Simulation summary

moly disulfide (MoS$_2$), freestanding sheet; PW91; electron affinity 4.38 eV
D022 NbPd3 in I4/mmm, on the lattice of NbAl3; LDA; calculated band gap 0.00 eV
InZnScO$_4$ in R3m, No. 160; SevenNet-l3i5 (machine-learned potential); elastic constant C44 49.45 GPa; Poisson's ratio (Hill average) 0.339; longitudinal speed of sound in a polycrystal 6.281 km/s; transverse speed of sound in a polycrystal 3.101 km/s; elastic Debye temperature 439.7 K
diamond-cubic Ge in Fd-3m; AM05; volume 23.2 Å³/atom; vs experiment: volume 22.63 Å³/atom (298 K, diffraction)